With MACE-MPA-0 (machine-learned potential), we obtain for cubic rubidium lead trichloride an energy of formation of -1.59 eV/atom.
Calculations on B1 C1 Fe2 [P-6m2] (on the lattice of Ru2BC) with DFT-PBEsol yield a mean distance to the nearest neighbour of 2.099 Å and a mean distance from the Fe site to its 6 nearest neighbours of 2.152 Å.
With DFT-PBEsol, we obtain for Ni2AgCu5 [C2/m] (-1% biaxial strain in the (010) plane) a volume of 11.6 Å³/atom.
Calculations on Dy1 Po1 [R-3m] with DFT-r2SCAN yield a theoretical band gap of 0.00 eV.
Calculations on Hf1 N1 V2 [P4/nmm] with DFT-PBEsol (remark: doubtful: the cell is unstable against strain in DFT) yield a bulk modulus of 228 GPa.
With DFT-PBEsol, we obtain for ZrTiO4 (zirconium titanate) [P2/c] (-3% biaxial strain in the (010) plane) a volume of 10.2 Å³/atom.
With HSEsol, we obtain for Bi1 La2 Te1 [Fddd] a theoretical band gap of 0.00 eV.
Calculations on Al8 As3 P1 Sb4 [C2] with MACE-MPA-0 (machine-learned potential) yield an energy of formation of -0.32 eV/atom.
Calculations on Mg1 Na2 S4 Sn1 [I-42m] with DFT (LDA) yield a volume of 20.2 Å³/atom.
With LAK, we obtain for Sc2C (discandium carbide) [P-3m1] (at 16 GPa) a density of states within about 0.2 eV of the Fermi level of 0.539 states/eV per atom and a mean Fermi velocity of 2.240 10⁵ m/s.
Calculations on Ba4Hf3O10 [I4/mmm] (-1% uniaxial strain along [001]) with DFT-HSE06 yield a theoretical band gap of 5.11 eV.
Calculations on Ga1 Y4 Zn3 [R-3m] (at 1 GPa) with DFT-r2SCAN yield a density of states within about 0.2 eV of the Fermi level of 0.769 states/eV per atom.
With HSE06+D3, we obtain for Bi1 P1 Te1 Zn1 [R-3m] (-0.5% biaxial strain in the (0001) plane) a lattice constant a of 4.110 Å, a lattice constant c of 41.90 Å, a density of 7.038 g/cm³, a mean distance to the nearest neighbour of 2.726 Å, a shortest distance from Bi to its first shell of neighbours of 2.981 Å and a longest distance from Bi to its first shell of neighbours of 3.064 Å.
Calculations on Co1 P1 Te1 [P213] with PET-OMAD-S (machine-learned potential) yield a shear modulus (Hill average) of 88.23 GPa, a Young's modulus (Hill average) of 217.0 GPa, an elastic constant C11 of 277.7 GPa, an elastic constant C12 of 61.69 GPa, an elastic constant C44 of 77.06 GPa and a Poisson's ratio (Hill average) of 0.230.
With mBJ, we obtain for Al3 O14 Si2 Sr3 V1 [P321] (remark: doubtful) a hole mass (harmonic mean over directions) of 3.266 m_e.
With PBEsol+D3, we obtain for C1 S14 [R-3m] (at 1.5 GPa) a volume of 21.6 Å³/atom. Experiment gives C1 S14 (R-3m) at ambient pressure a volume of 25.30 Å³/atom (diffraction).
With DFT-r2SCAN, we obtain for ZnHfO3 [Amm2] a volume of 16.9 Å³/atom.
Calculations on Ca2 In1 La1 Si1 [I4mm] (-0.5% biaxial strain in the (001) plane) with DFT-HSE06 yield a density of states within about 0.2 eV of the Fermi level of 0.710 states/eV per atom.
Calculations on Ta2Ir5RuGe4 [I4/mmm] (+1.6% biaxial strain in the (001) plane) with DFT-HSE06 yield a density of states within about 0.4 eV of the Fermi level of 0.333 states/eV per atom and a mean in-plane stress, positive in tension of 7.037 GPa.
With optB88-vdW, we obtain for Mn4Pt2CuAu [C222] a net moment of 0.02 μB/atom.
With DFT (LDA), we obtain for F5 Pb2 Tl1 [I4/mmm] a lowest optical phonon at the zone centre (negative if imaginary) of 26.39 cm⁻¹.
With SCAN, we obtain for Hf1 Ir2 Sc1 [Fm-3m] a volume of 16.6 Å³/atom.
With SevenNet-l3i5 (machine-learned potential), we obtain for Pt1 Si1 Ta1 [P-62m] a shear modulus (Hill average) of 52.42 GPa, a Young's modulus (Hill average) of 146.1 GPa, an elastic constant C11 of 289.6 GPa, an elastic constant C12 of 195.5 GPa, an elastic constant C13 of 202.6 GPa and an elastic constant C33 of 279.8 GPa.
With MS-B86bl, we obtain for ilmenite-type zinc metagermanate [R-3] (remark: doubtful) a hole mass (harmonic mean over directions) of 2.135 m_e.